First-principles data

[SOGGA] FeCa2N2 in C2/m (remark: not the ground state): formation energy = -0.8 eV/atom
[PET-MAD-S 1.6 (machine-learned potential)] white tin (Sn), ε_[001] = +1%, uniaxial (remark: without LO-TO splitting): highest zone-center phonon = 116 cm-1 [expt.: unstrained Sn (β-Sn, I41/amd): highest zone-centre phonon 132.5 cm⁻¹ (Γ5 mode, neutron scattering)]
[DFT-r2SCAN] ferroelectric NbLiO3: formation energy = -2.8 eV/atom [expt.: formation enthalpy -1338 kJ/mol]
[r2SCAN+D3(BJ)] Nb2S in P4/nmm, ε_[110] = +3%, uniaxial (remark: without LO-TO splitting): highest zone-center phonon = 323 cm-1
[DFT-r2SCAN] NbLuS3O in C2 (remark: doubtful): static dielectric constant = 44
[TASK] ZrSnCl6 in R-3: theoretical smallest direct gap = 3.309 eV
[HISS] RuZrHf2N4 in P4mm: theoretical band gap = 0.0 eV
[PET-OMat-S (machine-learned potential)] AuPdZr2 in Fm-3m (remark: without LO-TO splitting): highest zone-center phonon = 162 cm-1
[DFT-r2SCAN] Mg3Te2S in Cc, under biaxial strain of +1.5% in the (001) plane: theoretical smallest direct gap = 2.772 eV
[r2SCAN+D3(BJ)] BS in Fmm2 (remark: without LO-TO splitting): highest zone-center phonon = 1014 cm-1 [expt.: BS (rhombohedral, gamma-GaS type, R-3m): highest zone-centre phonon 1047 cm⁻¹ (powder, 300 K, Raman spectroscopy)]
[GW (G₀W₀@LDA)] ScAgO2 in P63/mmc: theoretical band gap = 3.6 eV [expt.: ScAgO2 (R-3m): optical gap 3.8 eV (powder, diffuse reflectance)]
[DFT-HSE06] AgNiP in I4/mmm: theoretical band gap = 0.0 eV